Simulation summary

compound & symmetry & system & method & calculated band gap E$_{g}$ [eV] & measured \\
\hline
CuBaB$_{2}$O$_{5}$ & C2 & - & PBE0 & 4.66 & - \\
AsSeI & P21/c & on the r2SCAN+rVV10 structure & G0W0 from HSE06 & 2.40 & - \\
ordered In$_{0.5}$Al$_{0.5}$P & I$\bar{4}$2d & - & HSE06 & 2.35 & In0.5Al0.5P (alloy, F-43m): smallest direct gap 2.61 eV (film, 6e+17 carriers per cm³, p-type cladding layer in laser structure, photoreflectance) \\
RbSb & P212121 & on the r2SCAN+rVV10 structure & G0W0 from HSE06 & 1.56 & band gap 0.88 eV \\
PtAs$_{2}$ & Pa$\bar{3}$ & - & HSE06, corrected for spin-orbit coupling & 0.73 & band gap 0.5 eV (ceramic, thermal gap, approximate, resistivity vs temperature) \\
Ag$_{2}$NbS$_{8}$P$_{2}$ & Pnma & at the r²SCAN equilibrium geometry & G0W0 from r2SCAN, plus r2SCAN's shift by spin-orbit coupling & 2.88 & - \\
AuRbCl$_{4}$ & C2/c & - & HSE06 & 3.36 & optical gap 2.37 eV (layered ABX4 type, monoclinic, powder absorption spectroscopy) \\
ZnNa$_{2}$Ge$_{2}$S$_{6}$ & Cc & - & LDA & 2.14 & band gap 3.25 eV \\
Ca3Ga3TaSi2O14 & P321 & - & SCAN & 4.70 & - \\
NdB$_{6}$ & Pm$\bar{3}$m & at the r²SCAN equilibrium geometry & PBEsol with Hubbard-I f levels & 0.00 & - \\
LuN & Fm$\bar{3}$m & - & PBE+D3 & 0.00 & band gap 1.55 eV (rock-salt) \\
spinel Sn3N4 & Fd-3m & - & HSE06 & 1.77 & band gap 1.6 eV (powder, soft X-ray absorption and emission spectroscopy) \\
barite (BaSO$_{4}$) & - & - & vdW-DF3-opt2 & 6.17 & - \\
YAG (Al$_{5}$Y$_{3}$O$_{12}$) & Ia$\bar{3}$d & at the r²SCAN equilibrium geometry & LC-ωPBE & 11.89 & optical gap 6.4 eV (garnet, single crystal) \\
Bi3O4Cl & C2/c & on the r2SCAN structure & B3LYP & 4.05 & optical gap 2.79 eV (at an unstated temperature, on a powder) \\
ZrSrO$_{3}$ & Pnma & at the r²SCAN equilibrium geometry & evGW0 & 6.17 & - \\